Computed values

crystal, symmetry, case, theory, remark, electron affinity χ [eV], lab value
orthorhombic HfSiO₄(010), "Cmmm, No. 65", 6.5 Å slab, DFT-PBEsol, -, 5.22, -
tetragonal BSbO₄(100), "I-4, No. 82", 9.6 Å slab, HSE06@PBE, -, 3.46, -
orthorhombic ZnGeN₂(100), "Pna2₁, No. 33", 8.2 Å slab, PBEsol+D3, -, 4.45, -
monoclinic W₂Se₃Te, "C2/m, No. 12", "2D sheet, 1-layer-thick film", rev-vdW-DF2, doubtful, 3.96, -
O3-NaCoO₂(11-20), "R-3m, No. 166", 5.8 Å slab, DFT-r2SCAN, -, 3.05, -
delafossite AgAlO₂(11-20), "R-3m, No. 166", 8.7 Å slab, DFT-r2SCAN, -, 3.66, -
WSSe, Cm, "sheet, 2 layers", PBE+D3(BJ), doubtful, 3.81, -
rhombohedral InSe, "R3m, No. 160", "2D sheet, 3-layer", PBEsol+D3(BJ), -, 4.76, "InSe (layered, R3m): electron affinity = 4.45 eV (few layers)"
rhombohedral InGaO₃(0001), "R-3, No. 148", 18.8 Å slab, PBE+D3, -, 4.53, -
monoclinic Ga₃AlAs₄(010), "Cm, No. 8", 4.0 Å slab, DFT (LDA), -, 4.00, -
ZrTiP2Cl2, Pm, "sheet, 3 layers", DFT-HSE06, "doubtful: the run may have ended in a false, metastable or unconverged electronic or spin state", 5.88, -
tetragonal Ag₂HgSiTe₄(100), "I-42m, No. 121", 15.7 Å slab, DFT-r2SCAN, -, 4.81, -
In2GaAs3, I-4m2, "(100) surface, 8.4 Å film", HSE03, -, 3.76, -
orthorhombic Bi₂Se₃(100), "Pnma, No. 62", 17.5 Å slab, HSE06@PBE, -, 4.11, -
rhombohedral Li₂CdZnP₂(11-20), "R3m, No. 160", 8.4 Å slab, DFT-r2SCAN, -, 2.94, -
rhombohedral Y₂O₃(0001), "R-3c, No. 167", 5.1 Å slab, optB86b-vdW, -, 1.79, Y2O3 (Ia-3): electron affinity = 1.84 eV
orthorhombic Ga₂Al₃P₂As₃(100), "Imm2, No. 44", 6.0 Å slab, PBE+D3(BJ), -, 4.94, -
Ga4AlSb5, R3m, "(11-20) surface, 6.6 Å film", PBEsol+D3, -, 4.49, -
diamond-cubic Ge(111), -, "H-passivated thin film, t = 6.6 Å", DFT-PBEsol, -, 3.93, -
trigonal LaScTe₃, "P3m1, No. 156", "2D sheet, 1-layer-thick film", DFT (LDA), doubtful, 4.50, -
GeS, -, "Pb replacing Ge in a sheet, 1 of 16 replaced", r²SCAN+rVV10, doubtful, 3.35, -
orthorhombic LaScO₃(001), -, 8.5 Å slab, DFT-PBEsol, -, 2.15, -
rhombohedral Cd₂SSe(11-20), "R3m, No. 160", 6.3 Å slab, HSE06@PBE, -, 3.87, -
Y2ScInN4, I4/mmm, "(100) surface, 9.5 Å film", PBE0, -, 2.32, -